{"compound": "intermetallic IrCuAl", "space_group": "P3m1", "method": "SevenNet-0 (machine-learned potential)", "C44 [GPa]": 39.03, "ν (Hill average)": 0.388, "aggregate compressional wave velocity VP [km s⁻¹]": 4.733, "polycrystalline shear wave velocity [km s⁻¹]": 2.025, "Debye temperature ΘD from the average sound velocity [K]": 286.3}
{"compound": "rubidium tin arsenide RbSnAs", "space_group": "P63mc", "method": "PET-MAD-S 1.6 (machine-learned potential)", "C44 [GPa]": 17.17, "ν (Hill average)": 0.254, "aggregate compressional wave velocity VP [km s⁻¹]": 3.184, "polycrystalline shear wave velocity [km s⁻¹]": 1.828, "Debye temperature ΘD from the average sound velocity [K]": 187.6}
{"compound": "intermetallic RuWMo2", "space_group": "Fm-3m", "method": "r²SCAN", "C44 [GPa]": 117.4, "directionally averaged bare plasma frequency [eV]": 7.495, "product of resistivity and electron mean free path, averaged over directions [10⁻¹⁶ Ω m²]": 5.023, "ν (Hill average)": 0.340, "aggregate compressional wave velocity VP [km s⁻¹]": 5.755, "polycrystalline shear wave velocity [km s⁻¹]": 2.831}
{"compound": "hafnium tungsten nitride HfWN", "space_group": "P3m1", "method": "MACE-MPA-0 (machine-learned potential)", "C44 [GPa]": 31.89, "ν (Hill average)": 0.381, "aggregate compressional wave velocity VP [km s⁻¹]": 4.401, "polycrystalline shear wave velocity [km s⁻¹]": 1.932, "Debye temperature ΘD from the average sound velocity [K]": 272.4}
{"compound": "barium silver arsenide BaAgAs", "space_group": "P63/mmc", "method": "PET-OMAD-S (machine-learned potential)", "C44 [GPa]": 26.65, "ν (Hill average)": 0.250, "aggregate compressional wave velocity VP [km s⁻¹]": 3.653, "polycrystalline shear wave velocity [km s⁻¹]": 2.110, "Debye temperature ΘD from the average sound velocity [K]": 232.7}
{"compound": "ordered Hf0.5Zr0.5N", "space_group": "P4/nmm", "method": "SevenNet-0 (machine-learned potential)", "C44 [GPa]": 76.01, "ν (Hill average)": 0.346, "aggregate compressional wave velocity VP [km s⁻¹]": 6.173, "polycrystalline shear wave velocity [km s⁻¹]": 2.996, "Debye temperature ΘD from the average sound velocity [K]": 437.8}
{"compound": "defect chalcopyrite HgAl2Se4", "space_group": "I-4", "method": "PET-MAD-S 1.6 (machine-learned potential)", "C44 [GPa]": 31.70, "ν (Hill average)": 0.259, "aggregate compressional wave velocity VP [km s⁻¹]": 3.585, "polycrystalline shear wave velocity [km s⁻¹]": 2.046, "Debye temperature ΘD from the average sound velocity [K]": 228.1}
{"compound": "wurtzite CdS", "space_group": "P63mc", "system": "at 3 GPa", "measured": "CdS (P63mc) at ambient pressure: longitudinal speed of sound 4.47 km/s, transverse speed of sound 1.8 km/s (300 K); CdS (greenockite, P63mc) at ambient pressure: C44 15.3 GPa (single crystal, 298 K, constant electric field); CdS (hexagonal, P63mc) at ambient pressure: Poisson's ratio 0.38 (293 K, polycrystal average from single-crystal data); CdS (wurtzite, P63mc) at ambient pressure: Debye temperature 215 K (calorimetric, low-temperature limit)", "method": "PET-OMAD-S (machine-learned potential)", "C44 [GPa]": 12.12, "ν (Hill average)": 0.411, "aggregate compressional wave velocity VP [km s⁻¹]": 4.263, "polycrystalline shear wave velocity [km s⁻¹]": 1.660, "Debye temperature ΘD from the average sound velocity [K]": 195.1}
{"compound": "hexagonal titanium diboride", "measured": "C44 262.6 GPa (single crystal, 300 K), Poisson's ratio 0.11 (ceramic, hot pressed), longitudinal speed of sound 10.9 km/s (ceramic, density 4.48 g/cm3), transverse speed of sound 7000 m/s, or 7 km/s (ceramic), Debye temperature 1010 K", "method": "PET-OMAD-S (machine-learned potential)", "C44 [GPa]": 238.8, "ν (Hill average)": 0.118, "aggregate compressional wave velocity VP [km s⁻¹]": 11.17, "polycrystalline shear wave velocity [km s⁻¹]": 7.353, "Debye temperature ΘD from the average sound velocity [K]": 1180}
{"compound": "beryllium zinc sulfide BeZnS2", "space_group": "P-4m2", "method": "PET-OMat-S (machine-learned potential)", "C44 [GPa]": 58.34, "ν (Hill average)": 0.261, "aggregate compressional wave velocity VP [km s⁻¹]": 6.480, "polycrystalline shear wave velocity [km s⁻¹]": 3.687, "Debye temperature ΘD from the average sound velocity [K]": 472.7}
{"compound": "NbTa", "space_group": "Pm-3m", "measured": "NbTa (alloy, Im-3m): Debye temperature 260 K (calorimetric, low-temperature specific heat)", "method": "revPBE", "C44 [GPa]": 46.85, "ν (Hill average)": 0.377, "aggregate compressional wave velocity VP [km s⁻¹]": 4.509, "polycrystalline shear wave velocity [km s⁻¹]": 2.003, "Debye temperature ΘD from the average sound velocity [K]": 254.6}
{"compound": "GaBP2", "space_group": "P-4m2", "method": "PET-OMAD-S (machine-learned potential)", "C44 [GPa]": 86.83, "ν (Hill average)": 0.245, "calculated Vickers hardness (empirical relation) [GPa]": 10.67, "aggregate compressional wave velocity VP [km s⁻¹]": 7.378, "polycrystalline shear wave velocity [km s⁻¹]": 4.290, "Debye temperature ΘD from the average sound velocity [K]": 569.5}